Calculated properties

crystal & symmetry & case & lab value & functional & remark & result \\
\hline
In4NP2As & Pmm2 & Ge substituting for P, 1 in 8 & - & HSE12 & - & density of electronic states g(E) within roughly 0.4 eV on either side of the Fermi level 0.111 states/eV per atom \\
Cs2VOF5 & I4mm & - & - & DFT (PBEsol) & doubtful & electron band mass 8.26 m_0 \\
zinc(II) sulfide & Cm & Ru incorporated on the Zn sublattice (Ru_Zn) (site 3 of 5), 1 out of 15 & - & DFT (PBEsol) & - & lattice parameter a 6.518 angstrom; lattice parameter b 3.782 angstrom; c lattice constant 15.70 angstrom; mean distance between the dopant and its 4 nearest neighbours 2.293 angstrom; change in cell volume per atom -0.128 % \\
MgLaNi2As2 & P-3m1 & - & - & DFT (PBEsol) & - & volume per atom 16.9 Å3/atom \\
K4HClBr2 & P2/m & neutral Br vacancy (site 2 of 2), 32-atom cell, from the pure elements & - & r2SCAN meta-GGA & - & formation energy 4.56 eV \\
W3AgRh8 & P1 & dopants on mutually distant sites & - & vdW-DF3-opt1 & doubtful: it includes the strain energy of another functional's geometry & pair interaction energy (negative = attractive) 0.029 eV \\
Sc2CF2 & P-3m1 & - & - & rVV10 & - & lowest zone-centre optic mode frequency (negative when imaginary) 178.7 cm-1 \\
Mg3ZnSi2O8 & P-3m1 & Ga incorporated on the Si sublattice (Ga_Si), 1 out of 6 & - & SevenNet-0 (machine-learned potential) & - & substitution energy 3.96 eV \\
Ba2Sr2P2O & I4/mmm & - & - & LMBJ & - & directional harmonic mean hole mass ⟨1/mh*⟩⁻¹ 0.460 m_0 \\
gamma-Nb4N3 & - & - & - & PBEsol+DMFT & - & largest local d moment surviving at long times in the paramagnet 0.088 μ_B; largest instantaneous d-shell magnetic moment 1.631 μ_B \\
MnGaSn & - & film with its surfaces parallel to the (001) planes, approximately 12 Å thick & - & DFT-LDA & - & density of electronic states g(E) within roughly 0.2 eV on either side of the Fermi level 0.903 states/eV per atom; spin polarization near the Fermi level -9.56 %; maximum local spin moment 2.038 μ_B \\
PdNi3 & P4/mmm & - & Ni0.75Pd0.25 (alloy, Fm-3m): saturation moment per atom = 0.59 μB & mBEEF & - & magnetic moment 0.63 μB/atom \\